formula, symmetry, system, theory, remark, result, observed
GaB4N3Sb2, R3m, -, PET-MAD-S 1.6 (machine-learned potential), without LO-TO splitting, highest zone-center phonon 1140 cm-1, -
ordered W0.5Mo0.5SSe, P3m1, -, HSE06@PBE, -, calculated smallest direct gap 2.116 eV, "W0.5Mo0.5SSe (alloy, P63/mmc): optical gap = 1.74 eV (nanostructure, UV-Vis absorbance)"
NaCdSb, Pnma, -1.2% biaxial strain in the (100) plane, r²SCAN, -, lattice constant a 8.056 Å; lattice constant b 4.687 Å; lattice constant c 8.421 Å; density 5.372 g/cm³; mean distance to the nearest neighbour 2.975 Å; shortest distance from Cd to its first shell of neighbours 2.866 Å, -
TiN (titanium nitride), -, +3% biaxial strain parallel to (110), MEAM (force field), -, lowest optical phonon at the zone centre (negative if imaginary) 456.7 cm⁻¹, -
ordered InP0.25As0.25Sb0.5, P1, -, PET-OMat-S (machine-learned potential), -, formation energy -0.15 eV/atom, -
AlB6N7, Fmm2, under 2 GPa pressure, PBE+D3(BJ), -, calculated smallest direct gap 3.506 eV, -
α-tungsten trioxide, P4/ncc, -3% strain applied along the [110] axis, GGA-PBEsol, doubtful, hole mass (harmonic mean over directions) 1.781 m_e; energy relative to the unstrained cell 9.915 meV/atom, -
Pb2ZnSn2Te5, P4mm, -, GGA-PBEsol, doubtful, density of states within about 0.2 eV of the Fermi level 0.286 states/eV per atom, -
V2O3 (vanadium sesquioxide), Pnma, -, GGA-PBE, -, density of states within about 0.4 eV of the Fermi level 0.654 states/eV per atom; spin polarisation near the Fermi level 65.27 %; largest spin moment on one atom 1.669 μB, "V2O3 (C2/c): ordered moment = 1.2 μB (for V, neutron diffraction)"
RbPbI3 (rubidium lead iodide), Pm-3m, under 2 GPa pressure, DFT-LDA, -, lattice constant a 5.957 Å; density 5.289 g/cm³; mean distance to the nearest neighbour 3.225 Å; mean distance from the Rb site to its 12 nearest neighbours 4.212 Å, -
cubic KCdF3, Pm-3m, at 12 GPa, PBE0@PBE, -, calculated smallest direct gap 8.796 eV, -
ordered Al1.5Ga0.5Se3, R3, -, MACE-MPA-0+D3(BJ) (machine-learned potential), -, lowest optical phonon at the zone centre (negative if imaginary) 71.56 cm⁻¹, -
In2Ga4As5Sb, P3m1, -2% uniaxial strain along [11-20], GFN1-xTB (tight binding), -, volume 25.4 Å³/atom, -
SnMoO5, P2_1/m, "+1.6% (001) biaxial strain, out-of-plane dimension fixed", DFT-LDA, doubtful, hole mass (harmonic mean over directions) 3.500 m_e, -
SnBiSbTe4, -, two-dimensional (2D) nanosheet, GGA-PBE, -, electron affinity 4.40 eV, -
SnSi2O6, C2, "-2.4% (001) biaxial strain, out-of-plane dimension fixed", GGA-PBE, -, "energy relative to the unstrained cell 4.284 meV/atom; mean in-plane stress, positive in tension -1.760 GPa", -
NaSbSe2, R-3m, -, SevenNet-0 (machine-learned potential), -, bulk modulus 37 GPa, -
Bi3GaBr3, Pm-3m, -, PBE+D3(BJ), doubtful: it includes the strain energy of another functional's geometry, formation energy -0.30 eV/atom, -
Ta2NbMoC4, R3m, -, PET-OMat-S (machine-learned potential), -, formation energy -0.42 eV/atom, -
Ge2Pb5C, Pm, -, GGA-PBEsol, doubtful: it includes the strain energy of another functional's geometry, formation energy 0.52 eV/atom, -
Co2MoGe3, Pmc2_1, -, GGA-PBE, -, volume 14.2 Å³/atom, -
Pd (palladium), -, -, revPBE, -, elastic constant C44 60.35 GPa, C44 = 71.2 GPa (single crystal)
Na, P63/mmc, -, RPBE+D3, -, density of states within about 0.2 eV of the Fermi level 0.480 states/eV per atom; mean Fermi velocity 10.41 10⁵ m/s, -
PbCdS2, P-6m2, -, rVV10, -, volume 31.9 Å³/atom, -
MnFe2Pd4Ni5, Pmm2, -, DFT-LDA, -, density of states within about 0.4 eV of the Fermi level 1.870 states/eV per atom; spin polarisation near the Fermi level -9.95 %; largest spin moment on one atom 3.002 μB, -
In6P4SbAs, Pm, -, GGA-PBEsol, -, calculated band gap 0.00 eV, -
Pb2AlNbO6, P4/mmm, -, GGA-PBEsol, -, hole mass (harmonic mean over directions) 0.442 m_e, -
hexagonal close-packed rhenium, -, under 15 GPa pressure, rSCAN, -, density of states within about 0.2 eV of the Fermi level 0.778 states/eV per atom; mean Fermi velocity 5.973 10⁵ m/s, -
ordered Sn0.25Ge0.75C, C2/m, -, GGA-PBE, -, volume 13.7 Å³/atom, -
CsAg3O2, P-3m1, +1.6% biaxial strain parallel to (0001), GGA-PBEsol, -, "energy relative to the unstrained cell 1.650 meV/atom; mean in-plane stress, positive in tension 0.721 GPa", -
Mo2WS5Se, P3m1, -, PBE+D3(BJ), -, density 6.440 g/cm³; mean distance to the nearest neighbour 2.417 Å; lattice constant a 3.174 Å; lattice constant c 18.18 Å; mean distance from the W site to its 6 nearest neighbours 2.412 Å, -
MnCrTi2O6, R3, -, GGA-PBEsol, -, formation energy -2.48 eV/atom, -